DFT results

Experiment gives Zn (P63/mmc) a bulk modulus of 72 GPa (hcp). At the optB86b-vdW, Reuss's bound, as under hydrostatic pressure level, hexagonal close-packed Zn shows a bulk modulus B0 of 59 GPa.

Experimentally, LaAlO3 (R-3c) has a bulk modulus of 195.8 GPa (average of Carpenter et al.'s measured elastic constants). At the r²SCAN+rVV10 level, rhombohedral LaAlO3 (space group R-3c) shows a bulk modulus B0 of 206 GPa.